Simulation summary

1. Sc3Y2AlN6 [P3m1]: AM05 hole effective mass (harmonic mean over directions) 0.480 m_e
2. In4PAs2Sb [Pm]: MACE-MPA-0 (machine-learned potential) wavenumber of the lowest-lying optical phonon at the Brillouin zone centre (negative if imaginary) 42.56 cm-1
3. AuCuF2 [R3m], at 1.5 GPa: DFT-PBE (remark: doubtful) N(E) within ~0.2 eV of E_F 0.744 states/eV per atom, spin polarization around the Fermi energy -58.49 %
4. C₃Si₂ [No. 119], under uniaxial strain of +2.4% in the [001] direction: DFT-PBEsol theoretical band-gap energy 0.83 eV
5. BiCl₄Li, nanosheet: DFT-PBEsol average nearest-neighbor distance ⟨d_NN⟩ 2.630 angstrom, out-of-plane distance between the outermost atoms 3.091 angstrom, a-axis length 3.906 angstrom, lattice constant b 6.647 angstrom, average Li-site bond length (6 nearest neighbors) 2.618 angstrom
6. BP [No. 186], in the BAs lattice: DFT (LDA) theoretical E_g^dir 2.424 eV; vs expt.: BP (F-43m): smallest direct gap = 4.25 eV (film, photo- and electroreflectance)
7. AsCd₂Cl [No. 156]: DFT-HSE06 theoretical band-gap energy 0.00 eV
8. GeO₆SrTi₂ [No. 123], in the SrTi₂SnO₆ lattice: DFT-HSE06 theoretical E_g^dir 3.576 eV
9. AlPt [No. 221], in the NiAl lattice: optB88-vdW (remark: without LO-TO splitting) highest-frequency Γ mode without LO–TO splitting 332 cm-1
10. Ge2PtS3Se3, sheet: DFT-PBE average nearest-neighbor distance ⟨d_NN⟩ 2.446 angstrom, out-of-plane distance between the outermost atoms 3.079 angstrom, a-axis length 3.591 angstrom, lattice constant b 18.38 angstrom, average Ge-site bond length (6 nearest neighbors) 2.515 angstrom
11. GeO₄Th [No. 141], under uniaxial strain of -1% in the [100] direction: DFT-PBEsol wavenumber of the lowest-lying optical phonon at the Brillouin zone centre (negative if imaginary) 94.04 cm-1, relative permittivity ε_r (electronic contribution, averaged over directions) 4.046, zero-frequency electronic refractive index (directional average) 2.012; vs expt.: unstrained GeO4Th (I41/amd): refractive index = 1.954 (at 589 nm, along c, polarizing microscope)
12. BCaPt₆Zr [No. 99]: DFT-PBEsol a-axis length 3.990 angstrom, lattice parameter c 8.869 angstrom, mass per unit volume 15.43 g cm⁻³, average nearest-neighbor distance ⟨d_NN⟩ 2.491 angstrom
13. CrO₄W [No. 113], (110) plane strained biaxially by +3%: DFT-r2SCAN theoretical band-gap energy 0.26 eV
14. GaAlN2 [P3m1], -1.5% biaxial strain in the (0001) plane: HSE06@PBE theoretical band-gap energy 3.79 eV
15. Co₆MoW [No. 187]: DFT-PBE N(E) within ~0.2 eV of E_F 0.704 states/eV per atom, spin polarization around the Fermi energy -14.65 %, highest spin magnetic moment among all atomic sites 0.386 μ_B
16. AlCTaTi [No. 164], P3̄m1 ordering, 17% unlike pairs: MACE-MPA-0 (machine-learned potential) ΔE_f -0.67 eV/atom
17. spinel AgIn₅S₈, ε_biax = +2% in the (001) plane, all other strains zero: DFT-PBEsol (remark: doubtful) N(E) within ~0.4 eV of E_F 0.044 states/eV per atom
18. Hf2ZrTiO8 [P-42m], +1.5% uniaxial strain along [100], other dimensions held: DFT-PBEsol energy difference ΔE with respect to the unstrained lattice 2.617 meV per atom, uniaxial stress σ (positive in tension) 5.610 GPa
19. FeIr3 [Pm-3m]: PET-OMat-S (machine-learned potential) (remark: not the ground state) ΔE_f -0.04 eV/atom
20. LaLiO₇Sb₂ [No. 119]: DFT-PBE theoretical E_g^dir 0.505 eV
21. K2PdCl4 [P4/mmm], -0.75% biaxial strain in the (001) plane: DFT-PBEsol energy difference ΔE with respect to the unstrained lattice 0.449 meV per atom, average in-plane normal stress (+ tensile, − compressive) -0.238 GPa
22. CoPb₂Se₄Zn [No. 123]: DFT-PBEsol ΔE_f -0.11 eV/atom
23. Hg₃Mg₂Te₅ [No. 44]: MACE-MPA-0 (machine-learned potential) wavenumber of the lowest-lying optical phonon at the Brillouin zone centre (negative if imaginary) 24.15 cm-1
24. Ga [No. 166]: DFT (LDA) N(E) within ~0.4 eV of E_F 0.275 states/eV per atom
25. GaN [No. 187]: PBE+D3(BJ) ΔE_f 0.34 eV/atom; vs expt.: GaN (P63mc): formation enthalpy = -160 kJ/mol (298 K, thermochemical tables)
26. Ti2Pt2GeSi [P-4m2]: GW (G0W0 from PBE) theoretical band-gap energy 1.28 eV
27. spinel CdCr₂S₄ [No. 227], (001) plane strained biaxially by +1%: DFT-PBE net spin moment 0.86 μB per atom; vs expt.: unstrained CdCr2S4 (spinel, Fd-3m): saturation moment per atom = 0.86 μB
28. Ge₂SSe [No. 31]: DFT-HSE06 theoretical band-gap energy 1.59 eV; vs expt.: Ge2SSe (alloy, Pnma): band gap = 1.28 eV (optical absorption)
29. cubic spinel CdCr₂O₄, ferromagnetic (001) planes stacked antiferromagnetically: DFT-r2SCAN cell volume per atom 11.5 Å³ per atom; vs expt.: CdCr2O4 (Fd-3m): volume = 11.34 Å³/atom (diffraction)
30. F₆LiMg₂Na [No. 38], ε_biax = +2% in the (100) plane, all other strains zero: PBEsol+D3 energy difference ΔE with respect to the unstrained lattice 3.811 meV per atom, average in-plane normal stress (+ tensile, − compressive) 2.688 GPa
31. Se₂TeZn₃ [No. 164]: DFT-r2SCAN mass per unit volume 6.554 g cm⁻³, average nearest-neighbor distance ⟨d_NN⟩ 2.696 angstrom, a-axis length 3.834 angstrom, lattice parameter c 9.588 angstrom, average Zn-site bond length (6 nearest neighbors) 2.732 angstrom
32. AlMn [No. 221]: BLYP N(E) within ~0.2 eV of E_F 0.999 states/eV per atom, mean Fermi speed 2.721 10⁵ m/s, spin polarization around the Fermi energy -82.33 %, highest spin magnetic moment among all atomic sites 1.770 μ_B; vs expt.: AlMn (τ, P4/mmm): ordered moment = 1.94 μB (for Mn)